When Y2O3 in #160 (at 2 GPa) is calculated with DFT-PBEsol, the mean atomic volume is 14.7 Å3/atom. Measurements on Y2O3 (Ia-3) at ambient pressure find a volume of 15.07 Å³/atom (298 K, diffraction). When ordered BaZr0.5Ti0.5O3 in #38 is calculated with DFT-PBE, the me* is 0.64 m_e. We ran DFT-PBE on ordered Hg0.5Zn0.5O in #156 and found that its Voigt–Reuss–Hill shear modulus is 20.33 GPa, its Young's modulus E in the Hill approximation is 56.93 GPa, its stiffness matrix element C11 is 111.4 GPa, its stiffness matrix element C12 is 69.68 GPa, its stiffness matrix element C13 is 82.12 GPa and its stiffness matrix element C33 is 207.7 GPa. When ZrSi5N8 in I-4 is calculated with PET-OMat-S+D3(BJ) (machine-learned potential), the lowest ω_opt(Γ) (< 0 if imaginary) is 52.96 cm-1.